{"formula": "Sr2ZrPbO6", "sg": "P4/mmm", "case": "in the Ba2ZrPbO6 lattice", "xc": "HSE06@PBE", "calculated electronic band gap [eV]": 2.7}
{"formula": "Mn2FePtNi4", "sg": "Pmm2", "case": "under biaxial strain of +3% in the (010) plane", "xc": "GGA-PBE", "calculated electronic band gap [eV]": 0.0}
{"formula": "rhombohedral antimony", "case": "under biaxial strain of -1.5% in the (0001) plane", "xc": "revPBE+D3(BJ)", "calculated electronic band gap [eV]": 0.0, "experimental value": "unstrained Sb (amorphous): band gap 0.1 eV"}
{"formula": "zinc silicon nitride", "sg": "R3m", "case": "+1.6% equibiaxial strain in (0001), other strain components zero", "xc": "GGA-PBE", "calculated electronic band gap [eV]": 0.4}
{"formula": "GeSnBr4", "sg": "P4/nmm", "xc": "DFT-LDA", "calculated electronic band gap [eV]": 1.3}
{"formula": "tin(II) bromide", "sg": "Pnma", "xc": "rev-vdW-DF2", "calculated electronic band gap [eV]": 2.4, "experimental value": "band gap 3.4 eV (powder, 300 K, diffuse reflectance)"}
{"formula": "CoPt3GeSi3", "sg": "Pm", "xc": "LAK", "calculated electronic band gap [eV]": 0.0}
{"formula": "CdZn3O4", "sg": "Amm2", "xc": "HSE06@PBE", "calculated electronic band gap [eV]": 1.8, "experimental value": "CdZn3O4 (alloy, P63mc): band gap 2.46 eV (film, near-band-edge luminescence)"}